crystal & symmetry & case & method & remark & result & lab value \\
\hline
Be6S5O & #157 & - & rVV10 & - & electron effective mass 0.52 m₀ & - \\
LaRhCo2 & #166 & - & optB86b-vdW & doubtful: it includes the strain energy of another functional's geometry & ΔH_f -0.1 eV per atom & - \\
CsKPdI3Cl & #6 & - & r2SCAN & - & V/N 43 Å³/atom & - \\
1T-NbTe2 & P-3m1 & at 2 GPa & optB86b-vdW & - & DOS near E_F (about ±0.2 eV) 0.669 states/eV per atom; mean Fermi speed 4.446 10⁵ m/s & - \\
orthorhombic osmium diboride & - & at a pressure of 3 GPa & PBEsol & - & bulk resistivity at room temperature 24 μΩ-cm & OsB2 (orthorhombic, Pmmn) at ambient pressure: resistivity = 36 μΩ cm (ceramic, 300 K, four-probe ac resistivity) \\
delafossite LaCuO2 & - & +3% uniaxial deformation along [11-20] & r2SCAN & - & min. optical phonon freq. at Γ (imag. as negative) 111.2 cm-1 & - \\
LiZrIrGe & #216 & - & MS2 & - & electron effective mass 0.48 m₀ & - \\
CsKIn2O2 & #8 & - & r2SCAN & - & V/N 26 Å³/atom & - \\
CoAg5 & #65 & - & PBEsol & not the ground state & DOS near E_F (about ±0.2 eV) 0.745 states/eV per atom; spin polarization around the Fermi energy -64.44 %; Hill-averaged shear modulus G_H 39.00 GPa; Young's modulus (Voigt–Reuss–Hill average) 106.1 GPa; max. atomic spin moment m_s 1.703 μ_B; polycrystalline Poisson's ratio ν (Hill average) 0.360 & - \\
CuCd2GaS4 & #82 & - & PBEsol & - & min. optical phonon freq. at Γ (imag. as negative) 60.41 cm-1 & - \\
MgCrO4 & P21/c & - & PBEsol & - & min. optical phonon freq. at Γ (imag. as negative) 10.02 cm-1 & - \\
cubic lanthanum ferrite & #221 & - & BLYP & - & net spin moment 0.7 Bohr magnetons per atom & LaFeO3 (orthorhombic perovskite, Pnma): saturation moment per atom = 0.0088 μB (single crystal, in a saturating field, weak ferromagnetic moment of canted antiferromagnet, bulk) \\
VGa & #63 & - & HSE06 & without LO-TO splitting & ω_max(Γ) 328 cm-1 & - \\
Ca3SnSe4 & #65 & - & M05-2X & - & calculated direct gap E_g,dir 4.700 eV & - \\
antimony phosphate (SbPO4) & #63 & - & HSE06 & - & ΔH_f -1.9 eV per atom & - \\
NiAs-type aluminum arsenide & #194 & +2% uniaxial deformation along [0001] & BEEF-vdW & - & V/N 19 Å³/atom & unstrained AlAs (F-43m): volume = 22.67 Å³/atom (diffraction) \\
AgCuZnSiSe4 & #82 & +0.5% (100) biaxial strain & PBEsol & - & E_strain 0.240 meV per atom; average in-plane stress (tensile positive) 0.347 GPa & - \\
CoAuIn3 & #156 & at a pressure of 9 GPa & PBEsol & - & ρ_ph(300 K) in the ab plane 7.164 μΩ-cm; e-ph resistivity at 300 K (I ∥ c) 14.38 μΩ-cm; electron-phonon coupling constant λ 0.131; mean free path of electrons at 300 K 22.11 nm & - \\
W2IrNi & #25 & +1.5% uniaxial deformation along [100] & r2SCAN & - & cell length a 2.768 Å; unit cell dimension b 4.335 Å; c-axis length 4.731 Å; ρ_calc 18.09 g/cm³; nearest-neighbor distance averaged over all atoms 2.671 Å; min. W–1NN distance 2.660 Å & - \\
K2NaSc3Se6 & Cm & - & HSE06 & - & calculated energy band gap 2.4 eV & - \\
Cu3TaS3Te & #160 & - & r2SCAN & - & cell length a 8.072 Å; c-axis length 9.371 Å; ρ_calc 5.609 g/cm³; nearest-neighbor distance averaged over all atoms 2.355 Å & - \\
laitakarite (Bi4Se3) & R-3m & -4.5% uniaxial strain along [1-100], other dimensions held & rVV10 & - & E_strain 15.33 meV per atom; uniaxial tensile stress (negative in compression) -3.613 GPa & - \\
HfSnO & #156 & - & SCAN+rVV10 & - & V/N 20 Å³/atom & - \\
Zn3S2Te & I-4m2 & -1.5% uniaxial strain along [001], other dimensions held & LDA & - & E_strain 1.487 meV per atom; uniaxial tensile stress (negative in compression) -1.471 GPa & - \\